First-principles data

DFT-PBEsol run on C₅RuSe₅ (C2/c) finished: calculated direct gap Eg,dir = 1.223 eV
WC run on LaPd₂GeSb (P4/nmm) finished: near-Fermi-level density of states (DOS, window half-width ≈ 0.2 eV) = 0.419 states/eV per atom
GFN1-xTB (tight binding) run on Pb3HgTe4 (P-1), P-1 order (remark: doubtful) finished: GH = 40.81 GPa, aggregate Young's modulus Y (VRH) = 105.7 GPa, maximum phonon frequency at Γ (simulation cell) = 156.8 cm^-1, Hill-averaged Poisson ratio = 0.295, vL (polycrystal) = 3.867 km s⁻¹, isotropic aggregate VS = 2.085 km s⁻¹
DFT (LDA) run on ordered Si₁.₅Sn₀.₅C (P3m1), -0.75% biaxial strain in the (0001) plane finished: near-Fermi-level density of states (DOS, window half-width ≈ 0.4 eV) = 0.143 states/eV per atom
DFT-PBEsol run on ordered RbTe₀.₇₅Se₀.₂₅ (Pm) finished: harmonic mean of the directional hole effective masses = 0.575 m_e
r2SCAN+D3(BJ) run on GaSeBr7 (Pc) finished: lattice parameter along the a axis = 6.547 Å, cell length b = 6.479 Å, c = 14.60 Å, mass density = 3.873 g/cc, mean NN distance = 2.339 Å, conventional unit cell angle β = 101.3 deg; vs experimental value: c = 14.316 Å (single crystal, 208 K, single-crystal X-ray diffraction, on the paper's own axes)
vdW-DF-C09 run on Sr4Ti3O10 (I4/mmm), +4.5% shear strain between [110] and [001] finished: calculated energy band gap = 1.83 eV; vs experimental value: Sr4Ti3O10 (I4/mmm): band gap = 3.39 eV (film, 49.3 nm, in the basal plane, ellipsometry and reflectivity)
DFT-r2SCAN run on PtNi₃O₆ (R3) (remark: not the ground state) finished: volume per atom = 9.7 Å³ per atom
DFT (LDA) run on alpha-caesium lead bromide, +0.5% uniaxial strain along [110] finished: volume per atom = 38.8 Å³ per atom; vs experimental value: unstrained CsPbBr3 (Pm-3m): volume = 40.45 Å³/atom (diffraction)
SCAN+rVV10 run on SnSi₃CGe₃ (P3m1) finished: volume per atom = 19.7 Å³ per atom
PET-OMat-S (machine-learned potential) run on CrFe5Pd2 (I4/mmm) finished: stiffness matrix element C44 = 72.23 GPa, Hill-averaged Poisson ratio = 0.341, vL (polycrystal) = 4.737 km s⁻¹, isotropic aggregate VS = 2.326 km s⁻¹, elastic Debye temperature θD = 332.9 K
DFT-r2SCAN run on Ru₂Rh₃Ag₃ (Pmm2) finished: magnetic moment per atom = 0.62 Bohr magnetons per atom
r2SCAN+D3(BJ) run on ordered Ga₀.₆₂₅Al₀.₃₇₅Se₀.₆₂₅S₀.₃₇₅ (P3m1) (remark: doubtful) finished: electron effective mass m* = 0.63 m_e
DFT-PBEsol run on SrFeN₂ (Cmce) finished: near-Fermi-level density of states (DOS, window half-width ≈ 0.4 eV) = 0.630 states/eV per atom
DFT-PBEsol run on MnCo₃Fe₂Ni₂ (P-4m2) (remark: not the ground state) finished: GH = 121.6 GPa, aggregate Young's modulus Y (VRH) = 319.5 GPa, stiffness matrix element C11 = 377.9 GPa, stiffness matrix element C12 = 241.1 GPa, stiffness matrix element C13 = 238.1 GPa, stiffness matrix element C33 = 384.0 GPa
DFT-r2SCAN run on calcium dihydride (Fm-3m), +1% biaxial strain in the (001) plane, other dimensions held finished: E_strain = 0.733 meV per atom, mean in-plane stress σ∥ (positive = tensile) = 1.146 GPa
DFT-r2SCAN run on ordered Hf₀.₄Zr₀.₄Ti₀.₂S₂ (R3m) finished: mass density = 5.348 g/cc, mean NN distance = 2.526 Å, lattice parameter along the a axis = 4.673 Å, c = 44.71 Å, average distance from the S site to its first coordination shell = 2.814 Å
HSE12s run on MgAg₂MoSe₄ (I-4) (remark: not the ground state) finished: elastic Debye temperature θD = 180.7 K
DFT-r2SCAN run on La2IrRu2Ni (C2/m) finished: volume per atom = 18.3 Å³ per atom
DFT-r2SCAN run on Sc₄SnTe₃ (Pm-3m), on the lattice of Sc4GeTe3 finished: B0 = 82 GPa
DFT-r2SCAN run on MoIr3 (P63/mmc), +3% uniaxial strain along [1-100], other dimensions held finished: calculated energy band gap = 0.00 eV
DFT (LDA) run on Hg₇O₃Cl₂ (Pbcm), +2% biaxial strain in the (001) plane (remark: doubtful: it relaxed to a cell whose proportions differ from the given one's by over 8%) finished: volume per atom = 21.1 Å³ per atom; vs experimental value: unstrained Hg7O3Cl2 (Pbcm): volume = 22.09 Å³/atom (diffraction)
vdW-DF3-opt1 run on Hf₂ZrS₄Te₂ (P3m1) finished: volume per atom = 24.2 Å³ per atom
DFT-r2SCAN run on Hf₂TiSiC₄ (P3m1), P3m1 order with 40% unlike pairs finished: volume per atom = 13.7 Å³ per atom
PBEsol+SOC run on PuGa₂ (P6/mmm), +0.75% biaxial strain in the (11-20) plane finished: near-Fermi-level density of states (DOS, window half-width ≈ 0.2 eV) = 1.979 states/eV per atom, largest atomic spin magnetic moment = 4.717 Bohr magnetons, magnitude of the largest atomic orbital magnetic moment = 2.283 Bohr magnetons
DFT-PBEsol run on lithium cyanide (Pnma) (remark: doubtful) finished: harmonic mean of the directional hole effective masses = 6.157 m_e, Hill-averaged Poisson ratio = 0.292, vL (polycrystal) = 3.563 km s⁻¹
MACE-MPA-0 (machine-learned potential) run on SmAuO2 (R-3m) (remark: without LO-TO splitting) finished: top zone-centre optical mode = 605 cm^-1
DFT-PBEsol run on Pt₇Ge (Fm-3m), +2% uniaxial strain along [110], other dimensions held finished: near-Fermi-level density of states (DOS, window half-width ≈ 0.2 eV) = 1.100 states/eV per atom, E_strain = 4.845 meV per atom, tension-positive uniaxial stress = 6.005 GPa
DFT-r2SCAN run on Ti₂Cr₂CN₃ (Cmm2) finished: lattice parameter along the a axis = 4.219 Å, cell length b = 4.222 Å, c = 8.378 Å, mass density = 5.648 g/cc, mean NN distance = 2.050 Å, minimum first-shell distance around Cr = 2.008 Å
mBJ run on CuS₂O₇ (P-1), at 9 GPa finished: magnetic moment per atom = 0.10 Bohr magnetons per atom
PET-OMat-S+D3(BJ) (machine-learned potential) run on MgCd₂SSe₂ (Cm) (remark: without LO-TO splitting) finished: top zone-centre optical mode = 340 cm^-1
PET-OMAD-S (machine-learned potential) run on ordered ScIn₀.₈Ga₀.₂ (P4/mmm) (remark: without LO-TO splitting) finished: top zone-centre optical mode = 212 cm^-1